Calculated properties

Crystal, Symmetry, System, Method, Remark, Result, measured
CuRu4Ti5, P4/m, "neutral titanium vacancy defect (Vac_Ti) (next to 8 Ru), relative to the pure elements, supercell of 30 atoms", PET-MAD-S 1.6 (machine-learned potential), -, formation energy 3.18 eV, -
SrP4, P-1, "K substituting for Sr, 1 in 6", r2SCAN, -, unit cell dimension a 5.303 angstrom; cell length b 6.165 angstrom; unit cell dimension c 7.913 angstrom; ⟨d⟩ from the doped site to its 6 NNs 3.190 angstrom; relative change in volume per atom 0.586 %, -
Mo2V2C3, C2/m, -, PET-MAD-S 1.6 (machine-learned potential), -, volume 10.6 Å^3/atom, -
Al9Mo3Ti4, P4/mmm, "neutral titanium vacancy defect (Vac_Ti) (site 3 of 3), relative to the pure elements, supercell of 32 atoms", r2SCAN, -, formation energy 1.73 eV, -
NbZrGe2Sb2, P4mm, "neutral carbon interstitial (C_i), 24 atoms per supercell", HSE06, -, average DOS within approximately ±0.4 eV of the Fermi level 0.265 states/eV per atom, -
CoNi2Al2, R-3m, "(10-11) surface, 9.1 Å film", r2SCAN, -, average nearest-neighbour interatomic distance 2.346 angstrom; distance between the top and bottom atomic planes of the slab 7.426 angstrom; closest atom–atom distance 2.298 angstrom, -
Cd3MgS2Se2, Amm2, "neutral sulfur vacancy defect (Vac_S) (next to 2 Cd and 2 Mg), 32 atoms per supercell", HSE06, -, average outward displacement of the defect's nearest neighbors -0.207 angstrom; largest displacement of a host atom 0.636 angstrom, -
cabriite (SnCuPd2), -, -, r2SCAN, -, unit cell dimension a 3.959 angstrom; cell length b 7.860 angstrom; unit cell dimension c 7.918 angstrom; mass per unit volume 10.65 g/cc; average nearest-neighbour interatomic distance 2.742 angstrom; average distance from Pd to its 12 nearest neighbors 2.804 angstrom, "a = 3.94 Å (X-ray powder diffraction, on the paper's own axes), density = 10.7 g/cm³ (cabriite, calculated from measured cell, X-ray)"
SnMgPAs, I2_12_12_1, "bismuth incorporated on the tin sublattice (Bi_Sn), sublattice concentration 1/8", r2SCAN, -, energy of substitution 1.35 eV, -
Pd6CuAl2, Fmmm, "(100) surface, 4.0 Å film", HSE06, -, calculated band gap 0.00 eV, -
Fe12NbTa3, Im-3m, -, OFR2, -, average DOS within approximately ±0.4 eV of the Fermi level 0.968 states/eV per atom; DOS spin polarization near EF -31.96 %; maximum spin magnetic moment on a single atom 1.114 μB, -
RbP2H3O6, P-1, "silicon incorporated on the phosphorus sublattice (Si_P) (site 2 of 2), sublattice concentration 1/4", PBEsol, -, energy of substitution 0.91 eV, -
Zr3NbS8, R-3m, -, r2SCAN, doubtful: it includes the strain energy of another functional's geometry, formation energy per atom -1.62 eV/atom, -
ZrCuF6 (001), C2/m, 12.4 Å thick film, r2SCAN+rVV10, -, calculated band gap 0.83 eV, -
GaFe, R-3m, "bismuth incorporated on the gallium sublattice (Bi_Ga) (site 1 of 3), sublattice concentration 1/13", SOGGA, doubtful: it includes the strain energy of another functional's geometry, energy of substitution 2.55 eV, -
Al2Cu2Co3 (11-20), R3m, 3.9 Å thick film, PBEsol, -, net magnetization 0.72 μB per atom, -
IrPt3Ni3, R-3, -, PET-OMat-S (machine-learned potential), -, volume 13.5 Å^3/atom, -
Cr2CaSrO8, I-4m2, "neutral chromium vacancy defect (Vac_Cr) (site 1 of 2), relative to the pure elements, supercell of 36 atoms", PBEsol, -, formation energy 15.50 eV, -
Ni4Si (110), I4/m, 7.7 Å thick film, r2SCAN, -, γ_surf 2.66 J/m², -
KRbS, Pnma, "cesium incorporated on the rubidium sublattice (Cs_Rb), sublattice concentration 1/8", HISS, -, calculated widest band gap in the vicinity of the Fermi level 3.756 eV; calculated occupied-unoccupied gap 3.756 eV, -
BaPdZn2, Cmcm, "(001) surface, 3.8 Å film", LDA, doubtful: it includes the strain energy of another functional's geometry, γ_surf 0.83 J/m², -
CuInHfSe4, Imma, "Mn substituting for Cu, 1 in 4", HSE06, "doubtful: the moment doesn't fit the electron count, so bands are partly filled on this k-mesh", calculated widest band gap in the vicinity of the Fermi level 0.779 eV; calculated occupied-unoccupied gap 0.000 eV; total magnetization of the cell 4.5 μB; maximum spin magnetic moment on a single atom 4.452 μB, -
FePd6In, P4/mmm, "Zn substituting for In, 1 in 4", MACE-MPA-0 (machine-learned potential), -, energy of substitution 0.50 eV, -
GaAlAg2SSe3, P1, -, LDA, -, harmonic mean of the directional hole effective masses 0.275 mₑ; excess enthalpy over a mechanical mixture of C2 Ag2Al2SSe3 and C2 Ag2Ga2SSe3 1.298 meV per atom, -
SrMgZnGa2, I-4m2, "(100) surface, 8.7 Å film", HSE12s, -, workfunction 3.45 eV, -
NiCo2Fe (11-20), R3m, 7.4 Å thick film, r2SCAN, -, net magnetization 1.87 μB per atom, -
Ba2IrO4, I4/mmm, "Fe substituting for Ir, 1 in 5", PBEsol, doubtful, total magnetization of the cell 5.821 μB, -
ZrLiCsF6 (11-20), P312, 8.2 Å thick film, r2SCAN, -, IP 7.34 eV, -
GaPd2LaGe (100), P4/nmm, 4.3 Å thick film, PBEsol, -, workfunction 3.84 eV, -
GaAuSc, Pnma, -, PBEsol, -, volume 17.9 Å^3/atom, -
Cu2AgPt (110), P4/mmm, 7.9 Å thick film, EAM (force field), -, γ_surf 1.69 J/m², -
Sn4AuSb3, Pmn2_1, -, r2SCAN, -, unit cell dimension a 9.233 angstrom; cell length b 7.973 angstrom; unit cell dimension c 7.607 angstrom, -